First-principles data

r²SCAN+rVV10 run on C₈H₁₈Cl₄N₂O₄Pt [P2₁/c, No. 14] finished: conduction-band density-of-states effective mass = 2.6 mₑ, effective DOS Nc (T = 300 K) = 1.1e+20 per cm³, spacing of the two lowest CBs = 0.27 eV, effective mass of holes = 11 mₑ, valence band DOS mass = 14 mₑ, valence-band effective DOS at 300 K = 1.3e+21 per cm³
r²SCAN+rVV10 run on Pa₃TeBr₇ [P3m1, No. 156] finished: conduction-band density-of-states effective mass = 4.0 mₑ, effective DOS Nc (T = 300 K) = 2e+20 per cm³, energy distance to the next-lowest conduction band with the same spin orientation = 0.13 eV, energy separation to the opposite-spin conduction band minimum = 0.23 eV, effective mass of holes = 17 mₑ, valence band DOS mass = 11 mₑ
r²SCAN run on Na₄MoO₅ [P1̄, No. 2] finished: conduction-band density-of-states effective mass = 15 mₑ, effective DOS Nc (T = 300 K) = 1.4e+21 per cm³, spacing of the two lowest CBs = 0.00 eV, valence band DOS mass = 25 mₑ, valence-band effective DOS at 300 K = 3.1e+21 per cm³, E(VB) − E(VB−1) = 0.00 eV
r²SCAN run on alpha-manganese sulfide [Fm3̄m, No. 225] finished: conduction-band density-of-states effective mass = 4.1 mₑ, effective DOS Nc (T = 300 K) = 2.1e+20 per cm³, energy distance to the next-lowest conduction band with the same spin orientation = 0.86 eV, effective mass of holes = 0.44 mₑ, valence band DOS mass = 0.89 mₑ, valence-band effective DOS at 300 K = 2.1e+19 per cm³
r²SCAN run on SrSbAsO₆ [P312, No. 149] finished: conduction-band density-of-states effective mass = 0.44 mₑ, effective DOS Nc (T = 300 K) = 7.4e+18 per cm³, spacing of the two lowest CBs = 2.34 eV, effective mass of holes = 7.2 mₑ, valence band DOS mass = 13 mₑ, valence-band effective DOS at 300 K = 1.2e+21 per cm³
r²SCAN+rVV10 run on Tl4ErY3S8 [R-3m] finished: conduction-band density-of-states effective mass = 1.7 mₑ, effective DOS Nc (T = 300 K) = 5.6e+19 per cm³, spacing of the two lowest CBs = 0.00 eV, effective mass of holes = 0.36 mₑ, valence band DOS mass = 0.41 mₑ, valence-band effective DOS at 300 K = 6.5e+18 per cm³
r²SCAN+rVV10 run on NaAgAl₂Te₄ [I4̄, No. 82] finished: conduction-band density-of-states effective mass = 0.19 mₑ, effective DOS Nc (T = 300 K) = 2e+18 per cm³, spacing of the two lowest CBs = 0.41 eV, effective mass of holes = 0.98 mₑ, valence band DOS mass = 1.1 mₑ, valence-band effective DOS at 300 K = 2.7e+19 per cm³
r²SCAN+rVV10 run on C₁₂H₂₆N₆O₈ [P1̄, No. 2] finished: conduction-band density-of-states effective mass = 3.0 mₑ, effective DOS Nc (T = 300 K) = 1.3e+20 per cm³, spacing of the two lowest CBs = 0.19 eV, effective mass of holes = 17 mₑ, valence band DOS mass = 10 mₑ, valence-band effective DOS at 300 K = 8.3e+20 per cm³
r²SCAN run on Al2CO [R-3m] finished: conduction-band density-of-states effective mass = 0.32 mₑ, effective DOS Nc (T = 300 K) = 4.6e+18 per cm³, spacing of the two lowest CBs = 2.17 eV, effective mass of holes = 1.1 mₑ, valence band DOS mass = 3.4 mₑ, valence-band effective DOS at 300 K = 1.6e+20 per cm³
r²SCAN+rVV10 run on C₆H₂CaO₄S [Pbcm, No. 57] finished: conduction-band density-of-states effective mass = 3.4 mₑ, effective DOS Nc (T = 300 K) = 1.6e+20 per cm³, spacing of the two lowest CBs = 0.00 eV, effective mass of holes = 2.3 mₑ, valence band DOS mass = 6.0 mₑ, valence-band effective DOS at 300 K = 3.7e+20 per cm³
r²SCAN+rVV10 run on Cs₂N₂Br [C2/m, No. 12] finished: conduction-band density-of-states effective mass = 4.6 mₑ, effective DOS Nc (T = 300 K) = 2.5e+20 per cm³, energy distance to the next-lowest conduction band with the same spin orientation = 0.12 eV, effective mass of holes = 2.0 mₑ, valence band DOS mass = 4.3 mₑ, valence-band effective DOS at 300 K = 2.2e+20 per cm³
r²SCAN+rVV10 run on Cs3Nd2HoTe6 [C2/m] finished: conduction-band density-of-states effective mass = 1.2 mₑ, effective DOS Nc (T = 300 K) = 3.4e+19 per cm³, spacing of the two lowest CBs = 0.26 eV, effective mass of holes = 0.55 mₑ, valence band DOS mass = 1.1 mₑ, valence-band effective DOS at 300 K = 2.8e+19 per cm³
r²SCAN run on Ca(HF₂)F [Cmce, No. 64] finished: conduction-band density-of-states effective mass = 0.59 mₑ, effective DOS Nc (T = 300 K) = 1.1e+19 per cm³, spacing of the two lowest CBs = 1.24 eV, effective mass of holes = 9.0 mₑ, valence band DOS mass = 11 mₑ, valence-band effective DOS at 300 K = 8.6e+20 per cm³
r²SCAN+rVV10 run on Ba7B4S13 [C2/c] finished: conduction-band density-of-states effective mass = 4.2 mₑ, effective DOS Nc (T = 300 K) = 2.2e+20 per cm³, spacing of the two lowest CBs = 0.05 eV, effective mass of holes = 15 mₑ, valence band DOS mass = 10 mₑ, valence-band effective DOS at 300 K = 8.2e+20 per cm³
r²SCAN+U run on MgV₂O₄ [P1, No. 1] finished: conduction-band density-of-states effective mass = 7.7 mₑ, effective DOS Nc (T = 300 K) = 5.3e+20 per cm³, energy distance to the next-lowest conduction band with the same spin orientation = 0.03 eV, energy separation to the opposite-spin conduction band minimum = 0.01 eV, effective mass of holes = 11 mₑ, valence band DOS mass = 4.3 mₑ
r²SCAN+rVV10 run on Na₂CeAcS₄ [P2/m, No. 10] finished: conduction-band density-of-states effective mass = 7.2 mₑ, effective DOS Nc (T = 300 K) = 4.8e+20 per cm³, energy distance to the next-lowest conduction band with the same spin orientation = 0.02 eV, energy separation to the opposite-spin conduction band minimum = 0.13 eV, valence band DOS mass = 16 mₑ, valence-band effective DOS at 300 K = 1.6e+21 per cm³
r²SCAN run on Bi4ZnO9 [P2/c] finished: conduction-band density-of-states effective mass = 2.2 mₑ, effective DOS Nc (T = 300 K) = 8.4e+19 per cm³, spacing of the two lowest CBs = 0.31 eV, effective mass of holes = 4.7 mₑ, valence band DOS mass = 9.8 mₑ, valence-band effective DOS at 300 K = 7.7e+20 per cm³
r²SCAN run on Rb₂KGa₃F₁₂ [R3̄m, No. 166] finished: conduction-band density-of-states effective mass = 0.56 mₑ, effective DOS Nc (T = 300 K) = 1.1e+19 per cm³, spacing of the two lowest CBs = 3.38 eV, effective mass of holes = 28 mₑ, valence band DOS mass = 44 mₑ, valence-band effective DOS at 300 K = 7.4e+21 per cm³
r²SCAN+rVV10 run on Fr₆SnCl₈ [R3̄, No. 148] finished: conduction-band density-of-states effective mass = 1.4 mₑ, effective DOS Nc (T = 300 K) = 4.3e+19 per cm³, spacing of the two lowest CBs = 0.33 eV, effective mass of holes = 23 mₑ, valence band DOS mass = 12 mₑ, valence-band effective DOS at 300 K = 9.8e+20 per cm³
r²SCAN run on FeAs₄ [C222₁, No. 20] finished: conduction-band density-of-states effective mass = 2.0 mₑ, effective DOS Nc (T = 300 K) = 7e+19 per cm³, spacing of the two lowest CBs = 0.07 eV, effective mass of holes = 1.5 mₑ, valence band DOS mass = 2.9 mₑ, valence-band effective DOS at 300 K = 1.2e+20 per cm³
r²SCAN+rVV10 run on tetragonal thallium monoselenide [I4/mcm, No. 140] finished: conduction-band density-of-states effective mass = 0.58 mₑ, effective DOS Nc (T = 300 K) = 1.1e+19 per cm³, spacing of the two lowest CBs = 1.36 eV, effective mass of holes = 0.44 mₑ, valence band DOS mass = 0.48 mₑ, valence-band effective DOS at 300 K = 8.4e+18 per cm³ [experimental value: hole mass = 0.6 m_e (conductivity and Hall effect)]
r²SCAN+U run on Ra₂CmMoO₆ [I4/mmm, No. 139] finished: conduction-band density-of-states effective mass = 1.8 mₑ, effective DOS Nc (T = 300 K) = 5.9e+19 per cm³, energy distance to the next-lowest conduction band with the same spin orientation = 0.00 eV, effective mass of holes = 1.9 mₑ, valence band DOS mass = 3.1 mₑ, valence-band effective DOS at 300 K = 1.4e+20 per cm³
r²SCAN run on ScSnO₂F [P4mm, No. 99] finished: conduction-band density-of-states effective mass = 0.38 mₑ, effective DOS Nc (T = 300 K) = 5.8e+18 per cm³, spacing of the two lowest CBs = 1.26 eV, effective mass of holes = 1.5 mₑ, valence band DOS mass = 3.4 mₑ, valence-band effective DOS at 300 K = 1.6e+20 per cm³
r²SCAN+U run on In2V2O7 [Fd-3m] finished: conduction-band density-of-states effective mass = 0.65 mₑ, effective DOS Nc (T = 300 K) = 1.3e+19 per cm³, energy distance to the next-lowest conduction band with the same spin orientation = 0.00 eV, energy separation to the opposite-spin conduction band minimum = 0.11 eV, effective mass of holes = 3.8 mₑ, valence band DOS mass = 6.9 mₑ